Simulation summary

Within PBEsol, ZnGaAlSO3 (P1) (remark: doubtful) is found to have a hole mass (harmonic mean over directions) of 1.726 m_e. rhombohedral LaCoH₆ (R3̄m) was studied in SevenNet-l3i5 (machine-learned potential), where its formation energy equals -0.35 eV per atom. tetragonal MgCd₄S₅ (I4̄m2) was studied in r2SCAN, where its elastic constant C13 equals 54.72 GPa, its elastic constant C33 equals 72.82 GPa, its elastic constant C44 equals 26.84 GPa, its Poisson's ratio (Hill average) equals 0.367, its longitudinal speed of sound in a polycrystal equals 4.476 km/s and its transverse speed of sound in a polycrystal equals 2.050 km/s. Ti6Si2P (P-62m) was studied in PBEsol (remark: without LO-TO splitting), where its highest zone-center phonon frequency equals 464 cm⁻¹. Within PET-OMat-S (machine-learned potential), monoclinic Pb₄Se₅S₃ (Cm) is found to have a volume of 28.9 Å³ per atom. Cr3Mo2WB6 (C2) was studied in HISS, where its density of states within about 0.4 eV of the Fermi level equals 0.330 states/eV per atom. Within GAM, tetragonal AlGaPN (I4̄m2) is found to have a volume of 13.0 Å³ per atom. K2GeSeTe (P21/m) was studied in PBEsol (remark: doubtful), where its static dielectric constant equals 12.9. rhombohedral VSe₂ (R3m) (at 3 GPa) was studied in rVV10, where its net magnetic moment equals 0.29 μB per atom. Within PBEsol, wurtzite BeTe (+0.75% biaxial strain in the (11-20) plane) is found to have a volume of 22.3 Å³ per atom. Ti4AuAg (Cmmm) was studied in LDA, where its lowest optical phonon at the zone centre (negative if imaginary) equals 72.05 cm⁻¹. tetragonal GaAl₂As₂Sb (I4̄m2) was studied in LDA, where its hole mass (harmonic mean over directions) equals 0.161 m_e, its shear modulus (Hill average) equals 37.28 GPa, its Young's modulus (Hill average) equals 94.62 GPa, its elastic constant C11 equals 125.5 GPa and its elastic constant C12 equals 27.89 GPa. Within r2SCAN, cubic Ta₂WAl (Fm3̄m) is found to have a density of states within about 0.2 eV of the Fermi level of 1.091 states/eV per atom, a mean Fermi velocity of 2.672 10⁵ m/s, a Drude plasma energy (mean over directions) of 4.460 eV and a resistivity times mean free path, ρλ (mean over directions) of 8.243 10⁻¹⁶ Ω m². Within DSH, monoclinic FrAu₂CuSe₂ (C2/m) (+2% uniaxial strain along [010], other dimensions held) is found to have a theoretical smallest direct gap of 3.465 eV. Within PBEsol, orthorhombic SiSn (Pmna) (remark: metallic, and in good metals electrons carry most of the heat; the lattice part leaves out scattering by electrons, so may be too high) is found to have a lowest optical phonon at the zone centre (negative if imaginary) of 28.38 cm⁻¹, a mean lattice thermal conductivity at 300 K of 10.84 W/(m K) and a mean lattice thermal conductivity at 300 K with a single isotope of each element of 11.46 W/(m K). monoclinic CaAgInSe₃ (Cm) was studied in HSE06, where its theoretical band gap equals 1.29 eV. Within r2SCAN+D3(BJ), ZnS2C2O6F6 (R-3) is found to have a lattice constant a of 4.904 Å, a lattice constant c of 30.87 Å, a density of 2.817 g/cm³, a mean distance to the nearest neighbour of 1.432 Å and a mean distance from S to its 3 nearest neighbours of 1.455 Å. In the lab, it shows a = 4.979, c = 31.317 Å (synchrotron X-ray powder diffraction). monoclinic Na₄AuI₂Cl (P2/m) was studied in r2SCAN+D4, where its static dielectric constant equals 7.4. Within evGW0@r2SCAN, monoclinic Sb₄Te₄I₃Cl (Cm) is found to have a theoretical band gap of 1.16 eV. Sr4Sb2O (I4mm) (+1.2% biaxial strain in the (001) plane) was studied in PBEsol (remark: doubtful), where its mean electronic relative permittivity equals 8.698 and its long-wavelength refractive index (mean over directions) equals 2.949. MoNi2 (P6/mmm) was studied in LDA, where its lowest optical phonon at the zone centre (negative if imaginary) equals 107.1 cm⁻¹. Within r2SCAN, Pb2HfO4 (P42/mbc) (on the lattice of Sn2HfO4) is found to have a lowest optical phonon at the zone centre (negative if imaginary) of 21.56 cm⁻¹, a mean electronic relative permittivity of 4.898, a long-wavelength refractive index (mean over directions) of 2.213 and a birefringence (extraordinary less ordinary index) of 0.040. Within DD-PBE0, hexagonal LuHBrI (P6₃mc) is found to have a theoretical band gap of 4.60 eV. tetragonal Cd₂GeSiN₄ (I4̄) was studied in r2SCAN, where its theoretical band gap equals 1.70 eV.